{"formula": "B2 NiAl", "sg": "Pm-3m", "xc": "MACE-MPA-0 (machine-learned potential)", "heat of formation [eV/atom]": -0.66, "experiment": "formation enthalpy = -0.60927 eV/atom (298 K, solid alloy from solid Ni and Al)"}
{"formula": "Nb5MoC3As3", "sg": "P3m1", "xc": "GGA-PBE", "heat of formation [eV/atom]": -0.41}
{"formula": "ordered Zr0.5Ti0.5", "sg": "P-3m1", "xc": "optB86b-vdW", "heat of formation [eV/atom]": 0.05}
{"formula": "Zr2VRu3Si3", "sg": "Amm2", "xc": "GGA-PBE", "remark": "doubtful: it includes the strain energy of another functional's geometry", "heat of formation [eV/atom]": -0.76}
{"formula": "PbTe", "sg": "P63/mmc", "xc": "r2SCAN+rVV10", "heat of formation [eV/atom]": -0.46, "experiment": "PbTe (B1, Fm-3m): formation enthalpy = -73.2 kJ/mol, or -0.379 eV/atom (298 K)"}
{"formula": "VSnS4", "sg": "P-3m1", "xc": "optB88-vdW", "remark": "doubtful: it includes the strain energy of another functional's geometry", "heat of formation [eV/atom]": -0.76}
{"formula": "SrPbRu2O6", "sg": "I-42m", "xc": "GGA-PBEsol", "remark": "doubtful: it includes the strain energy of another functional's geometry", "heat of formation [eV/atom]": -1.45}
{"formula": "ordered Sc0.5Al0.5N", "sg": "P4/mmm", "xc": "r²SCAN", "heat of formation [eV/atom]": -1.62}
{"formula": "SbI2", "case": "sheet", "xc": "r²SCAN", "heat of formation [eV/atom]": 0.03}
{"formula": "InGaAl8As10", "sg": "Cm", "xc": "PBE+D3(BJ)", "remark": "doubtful: it includes the strain energy of another functional's geometry", "heat of formation [eV/atom]": -0.37}
{"formula": "Ga3Al4NAs6", "sg": "R3m", "xc": "r2SCAN+rVV10", "remark": "doubtful: it includes the strain energy of another functional's geometry", "heat of formation [eV/atom]": -0.45}
{"formula": "NbCl5", "sg": "P21/c", "xc": "r2SCAN+D3(BJ)-ATM", "heat of formation [eV/atom]": -1.51, "experiment": "NbCl5 (C2/m): formation enthalpy = -797.7 kJ/mol (at 298 K)"}
{"formula": "GeC", "sg": "P-6m2", "xc": "AM05", "remark": "doubtful: it includes the strain energy of another functional's geometry", "heat of formation [eV/atom]": 1.52}
{"formula": "Ca2SnTiO6", "sg": "P4/mmm", "xc": "rSCAN", "remark": "doubtful: it includes the strain energy of another functional's geometry", "heat of formation [eV/atom]": -2.89}
{"formula": "Pr7Co4Pb13", "sg": "P4/m", "xc": "GGA-PBE", "heat of formation [eV/atom]": -0.28}
{"formula": "ordered TiTa0.5Nb0.5Ru2", "sg": "P4/mmm", "xc": "PET-OMAD-S (machine-learned potential)", "heat of formation [eV/atom]": -0.49}